Simulation summary

We ran PET-OMAD-S (machine-learned potential) on Be2N2Sr (I4/mcm, no. 140) (remark: without LO-TO splitting) and found that its highest Γ-point phonon frequency is 1046 cm^-1. We ran GGA-PBEsol on La4YBiO6 (C2/m) and found that its computed energy band gap is 0.00 eV. We ran PET-OMat-S (machine-learned potential) on As2EuMn2 (P-3m1, no. 164) (remark: not the ground state; without LO-TO splitting) and found that its highest Γ-point phonon frequency is 292 cm^-1. We ran evGW@r²SCAN on Si4SeS5O2 (P1) and found that its computed energy band gap is 5.53 eV. When NbVAu2 (P4/mmm) is calculated with r²SCAN+SOC, the mean density of states in a window of roughly ±0.4 eV centred on EF is 0.993 states/eV per atom and the excess enthalpy over a mechanical mixture of P4/mmm NbAu and P4/mmm VAu is 15.25 meV per atom. We ran HSE on RuSbTa (F-43m, no. 216) and found that its computed energy band gap is 1.31 eV. When ordered Sn0.5Si0.5S2 (I-4, no. 82) is calculated with PET-OMat-S (machine-learned potential), the average volume per atom is 26.9 Å3/atom. When ordered W0.25Mo0.75Te2 (Imm2, no. 44) (+3% (010) biaxial strain, out-of-plane dimension fixed) is calculated with r²SCAN+rVV10, the E_strain is 22.12 meV per atom and the average in-plane stress (tensile positive) is 4.343 GPa. When Ag2AuIn (R3m, no. 160) (fixed Ag2ZnIn cell) is calculated with PBEsol+D3, the mean density of states in a window of roughly ±0.2 eV centred on EF is 0.324 states/eV per atom. When La2Au2SbP (P3m1) is calculated with AM05, the average volume per atom is 23.9 Å3/atom. When In3N7Sc4 (R3m, no. 160) is calculated with BEEF-vdW, the heat of formation is -0.91 eV atom⁻¹. We ran HSE on Ag3Li (Pm-3m, no. 221) and found that its computed energy band gap is 0.00 eV. When CN2Nb2Ti (I4/mmm, no. 139) is calculated with HSE, the computed energy band gap is 0.00 eV. When Lu2Ni3Rh (R-3m, no. 166) is calculated with r²SCAN+rVV10, the heat of formation is -0.58 eV atom⁻¹. When Mo3N6NbTi2 (R3, no. 146) is calculated with PET-OMat-S (machine-learned potential) (remark: without LO-TO splitting), the highest Γ-point phonon frequency is 569 cm^-1. We ran MS1 on Mg2O7Ta2 (Fd-3m, no. 227) and found that its directionally averaged hole effective mass (harmonic mean) is 1.587 m0. We ran sX-LDA on AsBaSi (P-6m2, no. 187) and found that its mean density of states in a window of roughly ±0.2 eV centred on EF is 0.387 states/eV per atom and its average Fermi velocity is 7.742 10⁵ m/s. When AgPdIn2Bi2 (F222) is calculated with MS0, the heat of formation is -0.13 eV atom⁻¹. When LiMgPdSn-type CoFeSiV (fixed VFeCoGa cell) is calculated with GGA-PBEsol, the mean nearest-neighbour distance is 2.453 Å and the mean bond length between the Si site and its 8 nearest neighbours is 2.453 Å. We ran PET-OMAD-S (machine-learned potential) on Li3Te2 (P-3m1, no. 164) and found that its average volume per atom is 22.7 Å3/atom. When Ga2Ni4ScY (P-6m2, no. 187) is calculated with HSE, the mean density of states in a window of roughly ±0.2 eV centred on EF is 0.469 states/eV per atom. We ran HSE06+BSE on GaInSe4Sr (I222, no. 23) and found that its real part of the complex refractive index at 589 nm with excitonic effects is 2.809. When Co5Ge4Ir2Ni (Fmm2, no. 42) is calculated with DFT-LDA, the mean density of states in a window of roughly ±0.4 eV centred on EF is 1.114 states/eV per atom, the DOS spin polarization near EF is -42.97 % and the largest single-site spin moment (m_max) is 1.105 μB. We ran r²SCAN on thortveitite-type Co2O7P2 and found that its average volume per atom is 10.8 Å3/atom. Experiment gives it a volume of 11.36 Å³/atom (298 K, diffraction).